In the lab, BaO (Fm-3m) shows a band gap of 4.2 eV (single crystal). In the lab, BaO (NaCl type, Fm-3m) shows a smallest direct gap of 3.98 eV (single crystal, 2 K, direct gap at X point).
Task: estimate the DFT-HSE06 result for NiAs-type BaO (P6₃/mmc).
Answer: calculated smallest direct gap 3.84 eV and calculated band gap including spin-orbit coupling 3.80 eV

Q: What does DFT-HSE06 give for FeIrO₄ (I4₁md)?
A: The calculated smallest direct gap is 0.66 eV.

Task: estimate the DFT-HSE06 result for BiNb₃O₉ (P2₁/m).
Answer: calculated smallest direct gap 3.42 eV, crystal density 6.28 g/cm3 and energy relative to competing phases 24 meV atom⁻¹

Q: What does DFT-HSE06 give for FeAlTeO₆ (P3̄1c)?
A: The calculated smallest direct gap is 3.51 eV, the crystal density is 5.56 g/cm3 and the energy relative to competing phases is 71 meV atom⁻¹.

Task: estimate the DFT-HSE06 result for Ag₄(SO₄)Te (P2₁3).
Answer: calculated smallest direct gap 1.89 eV and calculated band gap including spin-orbit coupling 1.73 eV

Task: estimate the DFT-HSE06 result for K₃V₅O₁₄ (P31m).
Answer: calculated smallest direct gap 3.61 eV

Q: What does DFT-HSE06 give for HoTiTaO₆ (P2₁/c) (remark: 4f levels left out)?
A: The calculated smallest direct gap is 5.17 eV and the calculated band gap including spin-orbit coupling is 5.16 eV.

In the lab, SiC (3C, F-43m) shows a smallest direct gap of 6.0 eV (298 K).
Q: What does DFT-HSE06 give for 27R-SiC (R3m)?
A: The calculated smallest direct gap is 4.20 eV.

Q: What does DFT-HSE06 give for Bi₄MgTe₇ (P3̄m1)?
A: The calculated smallest direct gap is 0.99 eV and the calculated band gap including spin-orbit coupling is 0.08 eV.

Measurements on MgWO4 (P2/c) find a band gap of 4.06 eV (wolframite, monoclinic).
Q: What does DFT-HSE06 give for wolframite-type MgWO₄ (P2/c)?
A: The calculated smallest direct gap is 4.93 eV and the calculated band gap including spin-orbit coupling is 4.85 eV.

Q: What does DFT-HSE06 give for NbBO₄ (I4̄)?
A: The calculated smallest direct gap is 6.21 eV.

Task: estimate the DFT-HSE06 result for MgS (F4̄3m).
Answer: calculated smallest direct gap 4.53 eV